Calculated properties

Task: estimate the HSE06 result for alpha-Mn3O4.
Answer: calculated min. direct gap 2.95 eV

Q: What does HSE06 give for Tb2Ba3P4S16 in Pbcn, no. 60 (single point on the r2SCAN geometry) (remark: 4f levels left out)?
A: The calculated min. direct gap is 3.40 eV.

Q: What does HSE06 give for Lu7CsSe11 in Cmce, no. 64 (based on the r²SCAN-rVV10 crystal structure)?
A: The calculated min. direct gap is 2.37 eV.

Q: What does PBE give for GaYBa2Te5 in Cmc21, no. 36?
A: The calculated min. direct gap is 0.47 eV.
Experimentally, it has a band gap of 1.08 eV (powder, diffuse reflectance).

Task: estimate the BEEF-vdW result for Li2B4O7 in I41cd, no. 110.
Answer: calculated min. direct gap 5.88 eV
In experiments on Li2B4O7 (I41cd), the optical gap is 7.3 eV (absorption edge).

Q: What does LAK give for BaH2 in Pnma, no. 62?
A: The calculated min. direct gap is 4.03 eV.

Task: estimate the r²SCAN result for akimotoite (MgSiO3) in R-3, no. 148.
Answer: calculated min. direct gap 7.23 eV
When MgSiO3 (enstatite, Pbca) is measured, the band gap is 8.8 eV (300 K, normal-incidence specular reflectance).

Task: estimate the DD-RSH-CAM result for Ba2SmInSe5 in Cmc21 (on the r2SCAN+rVV10 structure) (remark: 4f levels left out).
Answer: calculated min. direct gap 2.41 eV

Task: estimate the HSE06 result for rock-salt RbCl in Fm-3m (on the r2SCAN+rVV10 structure).
Answer: calculated min. direct gap 6.35 eV
Experiment gives it a band gap of 8.3 eV.

Task: estimate the HSE06 result for Al5Er3O12 in Ia-3d, no. 230 (remark: 4f levels left out).
Answer: calculated min. direct gap 6.46 eV

Q: What does PBE0 give for marokite (Mn2CaO4)?
A: The calculated min. direct gap is 4.67 eV.

Task: estimate the vdW-DF-cx result for monoclinic ZrO2 in P21/c, no. 14.
Answer: calculated min. direct gap 3.72 eV
Experimentally, ZrO2 (P21/c) has a smallest direct gap of 5.3 eV (monoclinic, electron energy loss spectroscopy).